Task: estimate the r2SCAN result for ZrTiN2 [Cm].
Answer: volume 10.8 Å^3/atom

Q: What does PBEsol give for Cd₄HgZnSe₆ [P3m1] (remark: without LO-TO splitting)?
A: The highest Γ-point phonon frequency is 221 cm^-1.

Q: What does PET-OMat-S (machine-learned potential) give for Ni2TaAl [P4/mmm]?
A: The minimum optical phonon frequency ω_min at the Γ point (imaginary modes negative) is 133.6 cm^-1.

Task: estimate the PBEsol result for KPrS₂ [R3̄m].
Answer: elastic stiffness coefficient c12 23.41 GPa, elastic stiffness coefficient c13 24.14 GPa, elastic stiffness coefficient c33 62.87 GPa, elastic stiffness coefficient c44 24.20 GPa, largest single-site spin moment (m_max) 1.977 Bohr magnetons and isotropic Poisson ratio (VRH) 0.247

Task: estimate the PBEsol result for ordered W₀.₅Mo₀.₅O₃ [R3m] (biaxial ε_∥ = -0.5%, (0001) plane).
Answer: volume 13.9 Å^3/atom

Q: What does AM05 give for BaLa₂PdO₅ [P4/mbm]?
A: The volume is 15.3 Å^3/atom.

Q: What does PBEsol give for MnCo₃Al₂Ga₂ [P4mm]?
A: The volumetric mass density is 7.572 g/cm3, the nearest-neighbor distance averaged over all atoms is 2.460 Å, the a is 2.807 Å and the c-axis length is 23.66 Å.

Task: estimate the HSE06 result for Fe₄Ti₃Si [Im3̄m] (5 GPa).
Answer: theoretical energy band gap 0.00 eV

Q: What does HSE06 give for Ni5InAs [P4/mmm]?
A: The theoretical energy band gap is 0.00 eV.

Task: estimate the GAM result for Ni8Li3ZnGe4 [I4/mmm] (remark: doubtful: it relaxed to a cell whose proportions differ from the given one's by over 8%).
Answer: theoretical energy band gap 0.00 eV

Q: What does PBEsol give for Zr₆GeSb₂ [P6̄2c] (remark: doubtful: a label or description may not fit the structure that was computed)?
A: The configurational energy relative to the ordered P6̄2m structure containing 50% unlike pairs is 78.21 meV atom⁻¹.

Task: estimate the r²SCAN+rVV10 result for CuAu-ordered CuGaS₂ [P4̄m2].
Answer: conduction-band effective mass 0.17 m_0
In the lab, CuGaS2 (I-42d) shows an electron mass of 0.13 m_e (phase-shift-difference).

Task: estimate the MACE-MPA-0 (machine-learned potential) result for ordered ZnSe₀.₂Te₀.₈ [I4̄m2].
Answer: elastic stiffness coefficient c44 29.47 GPa, isotropic Poisson ratio (VRH) 0.306, isotropic aggregate V_P 3.766 km/s, transverse sound velocity v_t of the polycrystalline aggregate 1.991 km/s and elastic-constant Debye temperature T_D 216.6 K

Task: estimate the r2SCAN result for Zr2Co2Li [Immm] (-2% uniaxial strain along [010]).
Answer: spectral reflectance at 589 nm 55.38 %, RI at 589 nm 3.347, extinction coefficient κ (λ = 589 nm) 3.333, RI at 193 nm 0.848 and extinction coefficient κ (λ = 193 nm) 2.271

Task: estimate the LDA result for chalcopyrite CuGaTe2 [I-42d] (+1.5% uniaxial strain along [100]).
Answer: conduction-band effective mass 0.04 m_0

Q: What does HSE06 give for 36H-SiC [P3m1] (-1.5% biaxial strain in the (0001) plane)?
A: The volume is 10.0 Å^3/atom.
When unstrained SiC (P3m1) is measured, the volume is 10.33 Å³/atom (diffraction).

Q: What does PET-OMat-S (machine-learned potential) give for NaAlSi [P4/nmm] (biaxially strained by +2% in the (001) plane, cell otherwise fixed)?
A: The energy relative to the unstrained structure is 5.236 meV atom⁻¹ and the half-trace of the in-plane stress tensor (compression negative) is 1.935 GPa.

Task: estimate the MACE-MPA-0 (machine-learned potential) result for Au₃Cu [Pmmn].
Answer: elastic-constant Debye temperature T_D 154.6 K

Q: What does r²SCAN+D3(BJ) give for C₁₆H₄Cl₄N₄ [P1̄] (1.5 GPa)?
A: The theoretical min. direct gap is 1.716 eV.

Task: estimate the r2SCAN result for Ir3Pd [Pmmn] (on the lattice of Co3Pd).
Answer: bulk modulus K 773 GPa

Task: estimate the HSE06 result for Ti₂NbHfSi₄ [Pmmm] (constrained to the Ti₂NbVSi₄ lattice).
Answer: mean density of states in a window of roughly ±0.2 eV centred on E_F 0.362 states/eV per atom

Task: estimate the r2SCAN result for Mo2CAs [Pmm2].
Answer: volumetric mass density 8.707 g/cm3, nearest-neighbor distance averaged over all atoms 2.334 Å, a 3.006 Å, b-axis length 3.113 Å, c-axis length 17.05 Å and average nearest-neighbor distance at the 6-coordinate C site 2.273 Å

Q: What does HSE06 give for Co₂Ag₂CuRu [C2/m]?
A: The total magnetic moment per atom is 0.98 Bohr magnetons per atom.

Q: What does r²SCAN+D3(BJ) give for ordered InSe₀.₅S₀.₅ [P6̄m2] (biaxially strained by +2% in the (0001) plane, cell otherwise fixed)?
A: The conduction-band effective mass is 0.14 m_0.